DFT results

CdSb$_{2}$S$_{4}$ (C2/m) by r2SCAN+rVV10 → average volume per atom 24.6 Å^3/atom
Rb2ZnCl4 (I4/mmm) by PET-OMat-S (machine-learned potential) → average volume per atom 29.7 Å^3/atom [experimental value: Rb2ZnCl4 (Pnma): volume 30.66 Å³/atom (diffraction)]
Au$_{5}$Sc (F-43m) by r2SCAN → average volume per atom 18.8 Å^3/atom
ordered In$_{0.8}$Al$_{0.2}$As (I-4m2) by PBEsol → polycrystalline shear modulus in the Voigt-Reuss-Hill approximation 28.41 GPa, VRH Young's modulus 73.32 GPa, c$_{11}$ 102.4 GPa, c$_{12}$ 27.75 GPa, c$_{13}$ 45.78 GPa, c$_{33}$ 81.90 GPa
ZnI$_{2}$ (P-3m1) by rVV10 → lowest q = 0 optical phonon frequency ν$_{opt}$ (minus sign if imaginary) 48.49 cm^-1
Sn7C (Pm) by HSE06 → average volume per atom 29.4 Å^3/atom
MnAu$_{2}$GeS$_{4}$ (I-4) by HLE17 → theoretical VBM–CBM gap 1.09 eV
Nb$_{3}$Ta$_{4}$ (P6/mmm), (0001) plane strained biaxially by -1.2% by HSE06 (remark: doubtful) → ΔE vs. the undeformed cell 4.879 meV/atom